Simulation summary

Y₂Sc₅GaN₈ (space group C222) by DFT-r2SCAN → volume 12 Å^3/atom
GaAlO₃ (space group R3c), biaxial ε_∥ = -0.5%, (0001) plane by HSE06@PBE → computed electronic band gap 6.1 eV [expt.: GaAlO3 (alloy, R-3c): band gap = 6.45 eV (film, XPS energy-loss onset)]
Ge₃Si (space group P3̄m1), +1.6% strain along [0001], no Poisson relaxation by DFT-PBE → mean nearest-neighbour distance 2.467 angstrom, minimum first-shell distance around Ge 2.456 angstrom, maximum first-shell bond length around germanium 2.523 angstrom
Sr₂IrSnO₆ (space group P4/mmm) by DFT-PBE → net magnetic moment μ 0.0 μB per atom
Cr₂AsBr (space group P3m1), at 4 GPa by DFT-r2SCAN → computed electronic band gap 0.0 eV
rosiaite-type calcium metaantimonate by DFT-HSE06 → computed electronic band gap 4.6 eV [expt.: band gap = 3.6 eV (layered structure)]
ZnGePAs (space group R3m) by DFT-PBE → N(E) within ~0.2 eV of E_F 0.223 states/eV per atom, mean Fermi speed 4.319 10⁵ m/s
Pb3Si3WO12 (space group R3) by CHGNet 0.3.0 (machine-learned potential) → shear modulus (VRH average) 7.87 GPa, isotropic Young's modulus in the Voigt–Reuss–Hill (VRH) scheme 22.27 GPa, c11 50.86 GPa, c12 40.55 GPa, c13 38.10 GPa, c33 57.93 GPa
L12 Pt₃Ag, +1.5% biaxial strain parallel to (110), zero out-of-plane strain by DFT-PBEsol (remark: doubtful) → mean Fermi speed 3.876 10⁵ m/s
half-Heusler ScPdSb (space group F4̄3m) by DFT-r2SCAN → incompressibility 108 GPa
wurtzite gallium arsenide, biaxial ε_∥ = +1.5%, (0001) plane by RPBE → energy relative to the unstrained structure 4.103 meV atom⁻¹, mean in-plane normal stress in the tension-positive convention 1.895 GPa
KCuH₂O₂ (space group C2) by PBE+D3(BJ) → volume 14 Å^3/atom
RhCu₃ (space group Cmme) by DFT-PBEsol → unit cell dimension a 2.658 angstrom, unit cell dimension b 4.354 angstrom, c-axis length 17.06 angstrom, ρ 9.878 g cm⁻³, mean nearest-neighbour distance 2.480 angstrom, minimum first-shell distance around Cu 2.455 angstrom
CdSnO₂ (space group P4/nmm), at 0.5 GPa by PBE+D3(BJ) → directionally averaged hole effective mass (harmonic mean) 0.765 m0
monoclinic Ba₂BiTaO₆ by DFT-PBEsol → computed direct band gap 2.488 eV [expt.: Ba2BiTaO6 (R-3): band gap = 3.2 eV (film, 40 nm, optical absorption)]
Mg₂ZnO₃ (space group P3̄m1), uniaxial strain ε = -0.8% along [0001] by DFT-PBEsol → static relative permittivity 14
CdP4 (space group P41212) by DFT-r2SCAN → ρ 3.805 g cm⁻³, mean nearest-neighbour distance 2.279 angstrom, unit cell dimension a 5.216 angstrom, c-axis length 15.16 angstrom, Cd-site bond length averaged over the 6 nearest neighbours 2.783 angstrom [expt.: CdP4 (monoclinic, P21/c): density = 3.9 g/cm³]
beta-Si3N4 (space group P63/m), +0.75% biaxial strain in the (11-20) plane by DFT-PBEsol → static relative permittivity 8 [expt.: unstrained Si3N4 (β, P63/m): static permittivity = 7.9 (ceramic, 298 K)]
Hf₂SiGeTe₈ (space group Pmmm) by PET-OMat-S (machine-learned potential) → lowest zone-centre optic mode frequency (negative when imaginary) -97.81 cm^-1
Fe₄Co (space group I4/mmm) by revPBE → N(E) within ~0.2 eV of E_F 1.081 states/eV per atom, spin polarization near the Fermi level -52.96 %, largest on-site spin moment 2.510 Bohr magnetons
PdAu₄Cu₃Sn₄ (space group C2/m), uniaxial strain ε = -3.6% along [001] by DFT (LDA) → N(E) within ~0.4 eV of E_F 0.321 states/eV per atom, uniaxial stress σ (positive in tension) -5.002 GPa
GaBAsSb (space group R3m) by PET-OMat-S (machine-learned potential) (remark: without LO-TO splitting) → highest optical phonon frequency at Γ 582 cm^-1
InGeSbTe₄ (space group I4̄m2) by DFT-r2SCAN (remark: doubtful: it includes the strain energy of another functional's geometry) → formation enthalpy -0.1 eV/atom
NaP₂SbSe₆ (space group C2) by MACE-MPA-0+D3(BJ) (machine-learned potential) → volume 26 Å^3/atom
As2Te3, sheet, +4.8% biaxial strain in its plane by PBE+D3(BJ) → EA 4.7 eV
Cu2Cd (space group P63/mmc) by PET-MAD-S 1.6 (machine-learned potential) → formation enthalpy 0.0 eV/atom [expt.: Cu2Cd (MgZn2 type (C14), P63/mmc): formation enthalpy = -6.4 kJ/mol (298 K)]
AlBAs₂ (space group Amm2) by r2SCAN+rVV10 (remark: doubtful: it includes the strain energy of another functional's geometry) → formation enthalpy 0.3 eV/atom
LiGdSe₂ (space group R3̄m) by DFT-PBEsol → volume 23 Å^3/atom
Ti₃AlSi (space group Pm3̄m) by MACE-MPA-0 (machine-learned potential) → volume 19 Å^3/atom
CaZn₉Co₂ (space group P6/mmm) by PET-OMat-S (machine-learned potential) (remark: doubtful: it relaxed to a cell whose proportions differ from the given one's by over 8%) → volume 16 Å^3/atom
AgCu3Al (space group R3m) by LAK (remark: doubtful: it includes the strain energy of another functional's geometry) → formation enthalpy 0.0 eV/atom
SnGePb (space group Imm2) by DFT-r2SCAN → formation enthalpy 0.1 eV/atom